rhombohedral Sb2B3N5 (space group R3m, #160), at p = 10 GPa; r2SCAN; electronic density of states near the Fermi level (within about 0.2 eV): 0.241 states/eV per atom
rhombohedral BiScAl2O6 (bismuth scandium aluminum oxide) (space group R3, #146); PBE; computed band-gap energy: 3.02 eV
rhombohedral Ga4Al3As7 (gallium aluminum arsenide) (space group R3m, #160); PET-MAD-S 1.6 (machine-learned potential); lowest optical phonon frequency at Γ (imaginary shown as negative): 35.22 cm-1
monoclinic ordered Al0.625In0.375P0.25As0.25Sb0.5 (space group Cm, #8); PBEsol; ΔHf: -0.19 eV atom⁻¹
tetragonal ordered RbTa0.5Nb0.5O3 (space group P4/mmm, #123), shear strain of +5.4% between the [110] and [001] directions; PBE; elastic strain energy: 12.93 meV per atom; shear stress σs: 5.691 GPa
rock-salt KF, at p = 12 GPa; r2SCAN; lattice constant a: 4.972 Å; ρ: 3.140 g/cm³; avg. NN distance rNN: 2.486 Å; shortest F–X distance (X in the first shell): 2.486 Å; d_max from F to its first coordination shell: 2.486 Å; ΔV/V0: -18.22 %; vs observed: KF (Fm-3m) at ambient pressure: a = 5.347 Å (298 K); KF (cubic, Fm-3m) at ambient pressure: density = 2.5257 g/cm³ (single crystal, 298 K)
trigonal Cu2ZnSiSe4 (space group P-3m1, #164); PBE+D3(BJ); ΔHf: -0.01 eV atom⁻¹
orthorhombic AlPTe4 (space group I222, #23); PBE+D3(BJ); ΔHf: 0.03 eV atom⁻¹
MnP-type NiSi (space group Pnma, #62); PBEsol; d_max from Si to its first coordination shell: 2.666 Å
tetragonal SrCr2As2 (strontium chromium arsenide) (space group I4/mmm, #139), uniaxial [001] strain of +3.6%; PBE; cell volume per atom: 20.4 Å^3/atom
InAl3Sb4 (space group Pm), at 0.5 GPa; PBEsol (remark: doubtful); average electron effective mass: 0.16 m_e
monoclinic TlInBi2F8 (thallium indium bismuth fluoride) (space group Cm, #8), uniaxial [100] strain of -0.5%; PBE; lattice constant a: 8.018 Å; lattice parameter b: 8.111 Å; unit-cell edge length c: 8.233 Å; ρ: 5.516 g/cm³; avg. NN distance rNN: 2.297 Å; shortest F–X distance (X in the first shell): 2.163 Å
tetragonal Ce2BiO2 (cerium bismuth oxide) (space group I4/mmm, #139), biaxially strained by +3% in the (100) plane, cell otherwise fixed; PET-OMat-S (machine-learned potential); elastic strain energy: 17.09 meV per atom; half-trace of the in-plane stress tensor (compression negative): 3.717 GPa
tetragonal InSnTe2 (indium tin telluride) (space group P4/mmm, #123), biaxially strained by +1% in the (001) plane, cell otherwise fixed; WC; electronic density of states near the Fermi level (within about 0.2 eV): 0.433 states/eV per atom; ⟨vF⟩: 5.837 10⁵ m/s
orthorhombic Ta2O5 (tantalum oxide) (space group Cmmm, #65), uniaxial [001] strain of +1.5%; PBE; d_max from Ta to its first coordination shell: 2.220 Å; mean transverse strain ε_trans: -0.096 %
cubic SrRuO3 (space group Pm-3m, #221); MS2 (remark: not the ground state); cell volume per atom: 12.3 Å^3/atom; vs observed: SrRuO3 (Pnma): volume = 12.08 Å³/atom (diffraction)
In8P7As (space group R3); GFN1-xTB (tight binding); cell volume per atom: 23.8 Å^3/atom
NaNbCl6 (sodium niobium chloride), atomically thin sheet; PBEsol; electron affinity χ: 5.32 eV
trigonal TiMo2SiC4 (space group P3m1, #156), P3m1 site ordering, fraction of unlike pairs = 30%; MS2 (remark: doubtful: it includes the strain energy of another functional's geometry); total energy minus that of the P3m1 configuration in which 20% of pairs are unlike: 23.59 meV per atom
Pb4SSe3 (space group Imma); PBEsol; ΔHf: -0.58 eV atom⁻¹
orthorhombic ordered Hf0.25Ti0.25Zr0.5O2 (space group Immm, #71); RPBE; computed direct band gap: 2.519 eV
2H-GaAgO2 (space group P63/mmc, #194); r2SCAN; lowest optical phonon frequency at Γ (imaginary shown as negative): 33.06 cm-1; direction-averaged optical dielectric constant: 5.576; n∞ (orientational average): 2.361
orthorhombic ordered InP0.5As0.25Sb0.25 (space group Amm2, #38); PET-OMat-S (machine-learned potential); ΔHf: -0.17 eV atom⁻¹
orthorhombic CoB (cobalt boride) (space group Pnma, #62); r2SCAN; melting temperature: 1876 K; vs observed: melting point = 1460 °C (orthorhombic)